AgAu4 [C2/m] by EAM (force field) -> atomic volume 17 Å³ per atom
La2Lu2Sn3 [P-6m2], at 1.5 GPa by DFT (PBE) -> lattice parameter a 4.909 Å, length of lattice vector c 12.22 Å, mass density 6.405 g/cc, mean NN distance 3.063 Å, avg. 1NN shell distance (Sn site) 3.005 Å
ordered SnS0.25Se0.75 [Pm], at 2 GPa by HSE06@PBE -> computed energy gap 0.8 eV; vs observed: SnS0.25Se0.75 (alloy, Pnma) at ambient pressure: band gap = 0.94 eV (300 K)
ordered Ta0.5Nb0.5C [P-6m2], P-6m2 order with 100% unlike pairs by DFT (PBE) -> energy relative to the P-6m2 ordering with 33% unlike pairs -0.428 meV/atom
MgInAlO4 [R3m] by PBE+D3(BJ) -> average electron effective mass 0.30 m_0
NbS2Se2W [P-6m2], at 0.5 GPa by PBE+D3(BJ) -> near-Fermi-level density of states (DOS, window half-width ≈ 0.2 eV) 0.475 states/eV per atom
CGe7Pb2Si6 [P3m1], at 1 GPa by vdW-DF-cx -> near-Fermi-level density of states (DOS, window half-width ≈ 0.4 eV) 0.208 states/eV per atom
LaO3Sc [I4/mcm], at 5 GPa by DFT (PBEsol) -> computed direct gap Eg,dir 3.211 eV; vs observed: LaO3Sc (Pnma) at ambient pressure: band gap = 6.0 eV (onset of optical conductivity)
InN by PBE0 -> computed energy gap 1.5 eV; vs observed: band gap = 0.7 eV (approximate)
ordered Si0.5Ge0.5 [P3m1] by WC -> atomic volume 21 Å³ per atom
TiPtSi2 [Pmn21], +0.75% biaxial strain in the (001) plane by SevenNet-l3i5 (machine-learned potential) -> E(ε) − E(0) 0.792 meV/atom, ⟨σ∥⟩ (tension positive) 1.120 GPa
Ba2S6VZr [P-3m1], +0.75% biaxial strain in the (11-20) plane by DFT (PBE) -> near-Fermi-level density of states (DOS, window half-width ≈ 0.2 eV) 0.387 states/eV per atom, spin polarization near the Fermi level 60.31 %, maximum spin magnetic moment on a single atom 0.543 μ_B, E(ε) − E(0) 0.661 meV/atom, ⟨σ∥⟩ (tension positive) 0.606 GPa
CaF2-type NiSi2, +2.4% uniaxial strain along [001] by DFT (PBEsol) (remark: without LO-TO splitting) -> ω_max(Γ) 339 cm-1
MgMnSeTe [Pm] by PET-OMat-S (machine-learned potential) -> modulus of rigidity (Hill average) 29.51 GPa, E_Hill 75.09 GPa, Poisson's ratio (Voigt–Reuss–Hill average) 0.272, polycrystalline longitudinal sound velocity 4.288 km s⁻¹, transverse wave speed cT in a polycrystalline solid 2.399 km s⁻¹, Debye temperature derived from elastic moduli 279.0 K
GeMg2O2Se2 [Cm], -3% uniaxial strain along [010] by DFT (PBEsol) -> E(ε) − E(0) 4.976 meV/atom, uniaxial stress (tension positive) -2.486 GPa
NbO10Ta2V [Pm], +0.75% uniaxial strain along [001] by DFT (PBE) -> E(ε) − E(0) 0.442 meV/atom, uniaxial stress (tension positive) 1.462 GPa
CsLiN2Sn [P-4m2], -0.5% biaxial strain in the (001) plane by DFT (PBEsol) -> E(ε) − E(0) 0.471 meV/atom, ⟨σ∥⟩ (tension positive) -0.676 GPa
F4Si [I4/mmm], at 2 GPa by r2SCAN+D3(BJ) -> average electron effective mass 0.61 m_0
S4SnZr [Cmmm] by DFT (PBEsol) -> atomic volume 23 Å³ per atom
alpha-KHF2 [I4/mcm], -0.75% uniaxial strain along [100] by DFT (PBE) (remark: without LO-TO splitting) -> ω_max(Γ) 1518 cm-1; vs observed: unstrained KHF2 (I4/mcm): highest zone-centre phonon = 1450 cm⁻¹ (infrared absorption between 90 and 293 K)
Al3N8Nb3 [P-6] by DFT (r2SCAN) -> computed energy gap 0.8 eV
WMoO4 [Cm] by PET-OMat-S+D3(BJ) (machine-learned potential) -> lowest optical phonon frequency at Γ (imaginary shown as negative) 172.2 cm-1
ClNaO3 [P21/m] by PBEsol+D3 -> hole conductivity effective mass (directional harmonic mean) 2.352 m_0, modulus of rigidity (Hill average) 16.84 GPa, E_Hill 43.71 GPa, Poisson's ratio (Voigt–Reuss–Hill average) 0.298, polycrystalline longitudinal sound velocity 4.663 km s⁻¹; vs observed: ClNaO3 (cubic, P213): shear modulus = 13.56 GPa (298 K, Hill average of single-crystal constants, resonance), Poisson's ratio = 0.271 (298 K, Hill average of single-crystal constants, ultrasonic pulse), longitudinal speed of sound = 4.209 km/s (298 K, Hill average of single-crystal constants, resonance)
O2RbSc [P63/mmc], -4.5% biaxial strain in the (0001) plane, other dimensions held by PET-MAD-S 1.6 (machine-learned potential) -> E(ε) − E(0) 57.25 meV/atom, ⟨σ∥⟩ (tension positive) -15.36 GPa
rock salt FNa, +1.5% biaxial strain in the (111) plane by PET-OMat-S (machine-learned potential) -> atomic volume 13 Å³ per atom; vs observed: unstrained FNa (Fm-3m): volume = 12.44 Å³/atom (303 K, diffraction)
AlAs6Ga5 [C222] by MACE-MPA-0 (machine-learned potential) -> ΔHf -0.4 eV/atom
ZnGeN2 [R-3m] by DFT (PBEsol) -> hole conductivity effective mass (directional harmonic mean) 0.621 m_0
zinc blende CGe [F-43m], -0.75% biaxial strain in the (110) plane by GLLB-SC -> hole conductivity effective mass (directional harmonic mean) 0.363 m_0
CdF2, freestanding sheet, +3.2% uniaxial strain along a shortest lattice vector by RPBE (remark: without LO-TO splitting) -> ω_max(Γ) 307 cm-1
CdZnAsI [P3m1] by PET-MAD-S 1.6+D3(BJ) (machine-learned potential) -> modulus of rigidity (Hill average) 16.20 GPa, E_Hill 41.87 GPa, C11 76.97 GPa, C12 30.02 GPa, C13 11.16 GPa, C33 53.85 GPa
Pb3Si [R3m] by RPBE -> near-Fermi-level density of states (DOS, window half-width ≈ 0.2 eV) 0.266 states/eV per atom
In2PAs [P3m1] by DFT (r2SCAN) -> C33 119.6 GPa, C44 27.52 GPa, Poisson's ratio (Voigt–Reuss–Hill average) 0.285, HV (empirical estimate) 4.757 GPa, polycrystalline longitudinal sound velocity 4.517 km s⁻¹, transverse wave speed cT in a polycrystalline solid 2.475 km s⁻¹